{"formula": "low cristobalite (silica)", "case": "under biaxial strain of +3% in the (110) plane", "xc": "non-SCC DFTB (tight binding)", "V/N [A^3/atom]": 14.3, "experiment": "unstrained SiO2 (P41212): volume = 14.36 Å³/atom (301 K, diffraction)"}
{"formula": "CoCu2Al2", "sg": "R3m", "case": "-1% biaxial strain in the (0001) plane", "xc": "PBE", "V/N [A^3/atom]": 13.0}
{"formula": "MnMoH", "sg": "No. 156", "xc": "LDA", "V/N [A^3/atom]": 9.1}
{"formula": "GeSi2N4", "sg": "No. 6", "case": "uniaxial strain ε = +1% along [010]", "xc": "GFN1-xTB (tight binding)", "V/N [A^3/atom]": 11.9}